{"formula": "WSb4", "sg": "C2/c", "xc": "rMS-RPBEl", "V/N [Å³/atom]": 26.6}
{"formula": "VHf3N", "sg": "C2/m", "xc": "PET-OMAD-S (machine-learned potential)", "lowest zone-centre optic mode frequency (negative when imaginary) [1/cm]": 51.56}
{"formula": "LiMgPdSn-type CoFeCrGe", "case": "+1.6% biaxial strain in the (001) plane", "experiment": "unstrained CoFeCrGe (F-43m): saturation moment per atom 0.75 μB (polycrystal, 5 K, M(H) in a PPMS)", "xc": "HSE12s", "magnetization M [Bohr magnetons per atom]": 1.47}
{"formula": "MoP2", "sg": "C2/m", "case": "+1.2% uniaxial strain along [001]", "xc": "HSE06 hybrid DFT", "V/N [Å³/atom]": 14.4}
{"formula": "SnLi2F6", "sg": "R3", "case": "on the lattice of Li2PbF6", "xc": "HSE06 hybrid DFT", "computed electronic band gap [eV]": 7.83}
{"formula": "NbMnIn", "sg": "P63/mmc", "xc": "DFT-LDA", "remark": "without LO-TO splitting", "highest optical phonon frequency at Γ [1/cm]": 248}
{"formula": "L12 CoNi3", "sg": "Pm-3m", "xc": "DFT (PBEsol)", "enthalpy of formation [eV atom⁻¹]": 0.01}
{"formula": "Ca2ZrPdO6", "sg": "Fm-3m", "xc": "HSE06 hybrid DFT", "V/N [Å³/atom]": 12.5}
{"formula": "PS2", "sg": "P-3m1", "xc": "RPA@r2SCAN", "enthalpy of formation [eV atom⁻¹]": -0.05}
{"formula": "CoIr2Nb", "sg": "Cmcm", "xc": "DFT (PBEsol)", "length of lattice vector a [Å]": 5.422, "unit cell dimension b [Å]": 9.327, "length of lattice vector c [Å]": 4.333, "density [g/cm3]": 16.25, "average nearest-neighbor distance ⟨d_NN⟩ [Å]": 2.633}
{"formula": "C14H10N4O4", "sg": "P-1", "xc": "r2SCAN meta-GGA", "m_e* [m_0]": 3.94}
{"formula": "ZrGa2-type Al2Ti", "case": "+6.75% shear strain between [001] and [010]", "xc": "DFT (PBEsol)", "electronic density of states near the Fermi level (within about 0.2 eV) [states/eV per atom]": 0.461, "ΔE vs. the undeformed cell [meV per atom]": 23.15, "shear stress σ_s [GPa]": 7.093}
{"formula": "Al2Cu3Ni2Nb", "sg": "P3m1", "xc": "SevenNet-0 (machine-learned potential)", "enthalpy of formation [eV atom⁻¹]": -0.23}
{"formula": "Au2MgSiSe4", "sg": "I-42m", "xc": "DFT (PBEsol)", "V/N [Å³/atom]": 24.5}
{"formula": "C2N2S2Se", "sg": "Pnma", "case": "at 0.5 GPa", "experiment": "C2N2S2Se (Pnma) at ambient pressure: volume 20.37 Å³/atom (diffraction)", "xc": "PET-OMat-S+D3(BJ) (machine-learned potential)", "V/N [Å³/atom]": 18.3}
{"formula": "W3TaC2N2", "sg": "Cm", "case": "-1.6% uniaxial strain along [001]", "xc": "r2SCAN meta-GGA", "electronic density of states near the Fermi level (within about 0.2 eV) [states/eV per atom]": 0.199, "ΔE vs. the undeformed cell [meV per atom]": 5.638, "tension-positive uniaxial stress [GPa]": -10.88}
{"formula": "AlCu2Ti", "sg": "P63/mmc", "case": "+0.75% biaxial strain in the (0001) plane", "xc": "EAM (force field)", "ΔE vs. the undeformed cell [meV per atom]": 0.921, "mean biaxial stress (tension positive) [GPa]": 1.236}
{"formula": "Hg3CdTe4", "sg": "R3m", "xc": "vdW-DF2", "G_VRH [GPa]": 9.28, "VRH Young's modulus [GPa]": 24.95, "elastic stiffness c11 [GPa]": 42.36, "elastic stiffness c12 [GPa]": 20.63, "elastic stiffness c13 [GPa]": 17.45, "elastic stiffness c33 [GPa]": 44.90}
{"formula": "UBC", "sg": "Cmcm", "case": "+2.4% biaxial strain in the (001) plane", "xc": "r2SCAN meta-GGA", "longest B bond length in the first coordination shell [Å]": 1.592, "perpendicular strain ε_⊥ along the (001) normal [%]": -1.910}
{"formula": "Cd2Mg5S4Se3", "sg": "R3m", "xc": "MS1", "m_e* [m_0]": 0.29}
{"formula": "Co3Fe2V2", "sg": "R3m", "xc": "DFT (PBEsol)", "magnetization M [Bohr magnetons per atom]": 1.16}
{"formula": "Cu2USr2S5", "sg": "C2/m", "case": "+3% uniaxial strain along [001]", "xc": "DFT-LDA", "magnetization M [Bohr magnetons per atom]": 0.20}
{"formula": "Pt2Ag3", "sg": "R-3m", "xc": "SevenNet-l3i5 (machine-learned potential)", "remark": "without LO-TO splitting", "highest optical phonon frequency at Γ [1/cm]": 161}
{"formula": "AlCoNbLi", "sg": "P4/nmm", "xc": "PET-OMat-S (machine-learned potential)", "configurational energy (F-43m ordering taken as zero) [meV per atom]": 224.4}
{"formula": "fcc Ar", "sg": "Fm-3m", "experiment": "band gap 14.2 eV (exciton series limit in absorption and reflection)", "xc": "HSE06+D3", "computed electronic band gap [eV]": 10.19}
{"formula": "InAgPd2Sc4", "sg": "R-3m", "case": "-0.5% biaxial strain in the (11-20) plane", "xc": "PET-OMat-S (machine-learned potential)", "ΔE vs. the undeformed cell [meV per atom]": 0.394, "mean biaxial stress (tension positive) [GPa]": -0.633}
{"formula": "C10H8N2S", "sg": "P-1", "xc": "HISS", "computed direct gap E_g,dir [eV]": 4.639, "hole effective mass (harmonic mean over directions) [m_0]": 2.926}
{"formula": "Pt7MnSi2", "sg": "I4/mmm", "xc": "SCAN", "V/N [Å³/atom]": 14.8}
{"formula": "BiScCd2O6", "sg": "R3", "xc": "DFT (PBEsol)", "hole effective mass (harmonic mean over directions) [m_0]": 2.556}
{"formula": "Nb2CrFe3", "sg": "P63/mmc", "case": "-1.2% uniaxial strain along [0001]", "xc": "DFT (PBEsol)", "electronic density of states near the Fermi level (within about 0.4 eV) [states/eV per atom]": 1.358, "spin polarisation near the Fermi level [%]": -11.02, "largest single-site spin moment (m_max) [Bohr magnetons]": 0.659, "ΔE vs. the undeformed cell [meV per atom]": 1.619, "tension-positive uniaxial stress [GPa]": -3.211}
{"formula": "AlGaInSb3", "sg": "Cm", "xc": "DFT (PBEsol)", "lowest zone-centre optic mode frequency (negative when imaginary) [1/cm]": 44.63}
{"formula": "HfTiScN", "sg": "P-3m1", "xc": "HSE06 hybrid DFT", "lowest zone-centre optic mode frequency (negative when imaginary) [1/cm]": 33.13}